Co-Pt compound Co₅Pt (Cmmm) / r²SCAN / largest atomic moment 2.07 μB / magnetisation 1.64 T / size of the spin polarisation at Fermi level 63 % / lead of parallel spins over the best other order 168 meV per magnetic atom
lanthanum palladium sulfide La₅Pd₄S (Immm) / GGA-PBEsol / bulk modulus 75 GPa
rhodium iridium selenide RhIrSe₃ (R-3), (2-1-13)-oriented surface / r2SCAN+rVV10 / surface energy 1.23 J/m²
FeTiO3 (Cc) / r2SCAN+U / bulk modulus 180 GPa; vs lab value: FeTiO3 (R-3): bulk modulus 177 GPa (high-pressure X-ray diffraction)
ZnSnO2F2 (Pmma) / r²SCAN / magnetic moment 0.00 μB per atom
dysprosium nickel boride DyNiB₄ (I4/mmm) / r²SCAN / formation energy -0.65 eV per atom
silver copper scandium telluride AgCuSc₂Te₄ (P3m1), temperature: 900, bands: hse06, carriers: electrons, doping: 19 / strained cells' stresses (r2SCAN) / longitudinal modulus, as AMSET was given it 82 GPa
strontium zinc tantalum nitride SrZnTaN₃ (Cc) / HSE / formation energy -0.89 eV per atom
Y₅Bi₂O₆F₉ (Pc), temperature: 300 / HSE / lattice thermal conductivity in its best direction at 300 K by the Boltzmann equation in HSE06 1.72 W/(m K) / mean lattice thermal conductivity with one isotope of each element at 300 K by the Boltzmann equation in HSE06 1.33 W/(m K) / share of the heat-carrying phonons' scattering that is by four-phonon collisions at 300 K by the Boltzmann equation in HSE06 9.9 % / free path beyond which half of the heat is carried at 300 K by the Boltzmann equation in HSE06 5.0 nm / lattice thermal conductivity along a at 300 K by the Boltzmann equation in HSE06 1.15 W/(m K) / lattice thermal conductivity along b at 300 K by the Boltzmann equation in HSE06 1.16 W/(m K)
tantalum sulfide TaS₃ (P2₁/m) / r2SCAN+rVV10, from the Fermi surface / mean plasma frequency 5.15 eV
sulvanite-type Cu₃TaTe₄, carriers: holes / full matrix elements in PBEsol, on HSE06's bands / hole mobility from full matrix elements 550 cm²/(V s)
Pb₂HfGeO₆ (R3m) / r²SCAN / magnetic moment 0.00 μB per atom